DFT results

Crystal & Symmetry & Case & Functional & Remark & Result & lab value \\
\hline
ordered Hf$_{0.5}$Ti$_{0.5}$Au & C2/m & +3.6% uniaxial strain along [100], other dimensions held & HSE06 & - & near-Fermi-level density of states (DOS, window half-width ≈ 0.2 eV) 0.334 states/eV per atom; spin polarization ratio near the Fermi energy -2.49 %; largest on-site spin moment 1.325 μ_B & - \\
PtLaSi$_2$ & Cmcm & - & r2SCAN & - & near-Fermi-level density of states (DOS, window half-width ≈ 0.2 eV) 0.323 states/eV per atom & - \\
ordered CaHf$_{0.5}$Ti$_{0.5}$O$_3$ & I4/m & +1.6% uniaxial strain along [100] & PBEsol+U & - & E(ε) − E(0) 2.033 meV/atom; uniaxial stress (+ tensile, − compressive) 3.374 GPa & - \\
Rh2Mg2Sn & P-3m1 & - & PET-OMAD-S (machine-learned potential) & - & average volume per atom 18.2 Å³/atom & - \\
chalcopyrite CuInS2 & I-42d & - & HSE06 & - & calculated minimum direct band gap 1.333 eV & band gap 1.5 eV (chalcopyrite) \\
AlCuAgCo & Pmmm & - & EAM (force field) & doubtful: it relaxed to a cell whose proportions differ from the given one's by over 8%; without LO-TO splitting & highest-frequency Γ mode without LO–TO splitting 289 cm^-1 & - \\
BaSe2S & P-421m & - & HSE06 & - & average volume per atom 28.0 Å³/atom & - \\
Rb3ErV2O8 & P-3m1 & - & mBEEF & not the ground state & largest on-site spin moment 2.791 μ_B & - \\
Sr2TiRuO6 & P4/mmm & P4/mmm order with 67% unlike pairs & PBEsol & - & average volume per atom 11.8 Å³/atom & - \\
Sr$_2$CPNIBr & Pm & - & r2SCAN & - & electron effective mass m* 1.42 m_0 & - \\
V3Sb & Cmcm & - & PBEsol & - & average volume per atom 14.8 Å³/atom & V3Sb (Pm-3n): volume 14.71 Å³/atom (diffraction) \\
CrW$_4$NbN$_6$ & P$\bar{6}$m2 & spins alternating (10-10) planes & HSE06 & - & average volume per atom 10.2 Å³/atom & - \\